Simulation summary

Q: What does rigid-ion Morse (force field) give for O7 Sc2 Si1 Ti1 in Cm, No. 8 (+0.5% strain applied along the [100] axis)?
A: The volume per atom is 12.5 A^3/atom.

Task: estimate the PBE result for hafnium ruthenium cobalt arsenide (Hf3Ru2CoAs3) in Amm2, No. 38.
Answer: a-axis length 3.913 Å, unit-cell edge length b 11.37 Å, lattice parameter c 6.425 Å, mass density 11.86 g/cm^3, mean nearest-neighbour distance 2.541 Å and minimum distance from Ru to its nearest neighbors 2.525 Å

Q: What does HSE06 give for NaNbO3 in R3m?
A: The calculated direct band gap is 4.957 eV.
When NaNbO3 (Pbcm) is measured, the smallest direct gap is 4.45 eV (295 K, spectroscopic ellipsometry).

Q: What does revTPSS give for ferroelectric orthorhombic hafnium oxide (+2.4% strain applied along the [100] axis)?
A: The calculated direct band gap is 4.630 eV.
Experiment gives unstrained HfO2 (monoclinic, P21/c) a smallest direct gap of 5.61 eV (powder, 300 K, diffuse reflectance).

Q: What does HSE06 give for a two-dimensional crystal of In1 Sc1 Se2 Te1 (remark: doubtful)?
A: The electron affinity χ is 5.32 eV.

Task: estimate the EAM (force field) result for Ti3MoCo2 in Fmm2 (remark: doubtful: it relaxed to a cell whose proportions differ from the given one's by over 8%).
Answer: isotropic shear modulus μ (Hill approximation) 49.91 GPa and E_Hill 134.8 GPa

Q: What does PBE give for SrZrTe3 in P63/mmc?
A: The heat of formation is -1.03 eV/atom.

Q: What does LDA give for Co2FeTl intermetallic in Fm-3m, No. 225 (fixed Co2FeAl cell) (remark: doubtful)?
A: The near-Fermi-level density of states (DOS, window half-width ≈ 0.2 eV) is 0.711 states/eV per atom and the near-E_F spin polarization is -42.50 %.

Q: What does PBEsol give for As1 In6 Sb5 in P3m1, No. 156 (biaxial ε_∥ = +3%, (0001) plane)?
A: The volume per atom is 35.0 A^3/atom.

Q: What does CHGNet 0.3.0 (machine-learned potential) give for Mg6CuSn intermetallic in Amm2, No. 38?
A: The volume per atom is 21.3 A^3/atom.

Task: estimate the LDA result for YTe3 in Cmcm (+4.5% shear strain between [010] and [001]).
Answer: calculated bandgap 0.00 eV

Q: What does LDA give for ordered In0.5Ga0.5As in P3m1, No. 156 (remark: without LO-TO splitting)?
A: The highest Γ-point phonon frequency is 255 1/cm.

Q: What does r²SCAN give for PtPdSi2 in Pmn21?
A: The heat of formation is -0.61 eV/atom.

Q: What does LDA give for S1 Se1 Zr1 in P3m1, No. 156?
A: The isotropic shear modulus μ (Hill approximation) is 27.44 GPa, the E_Hill is 66.71 GPa, the C11 is 128.0 GPa, the C12 is 26.82 GPa and the C13 is 9.18 GPa.

Task: estimate the r²SCAN result for CuAgIn5Sn intermetallic in P4mm, No. 99 (under 1.5 GPa) (remark: doubtful).
Answer: near-Fermi-level density of states (DOS, window half-width ≈ 0.2 eV) 0.327 states/eV per atom

Task: estimate the HSE06 result for MgSO in R3m (+1.6% biaxial strain in the (0001) plane, other dimensions held).
Answer: calculated bandgap 0.74 eV